First-principles data

CuO (space group F4̄3m) (-1.2% [110] uniaxial strain) was studied in r2SCAN, where its mean atomic volume equals 11.1 Å³ per atom. When unstrained CuO (C2/c) is measured, the volume is 9.85 Å³/atom (diffraction).

BaAu₃Ga₂ (space group P6/mmm) was studied in r2SCAN, where its mean atomic volume equals 21.8 Å³ per atom.

Within PET-OMAD-S (machine-learned potential), MoNi (space group Pmma) is found to have a mean atomic volume of 12.7 Å³ per atom.

Rb₂ThPbSeS₃ (space group Pm) was studied in PBEsol, where its mean atomic volume equals 30.1 Å³ per atom.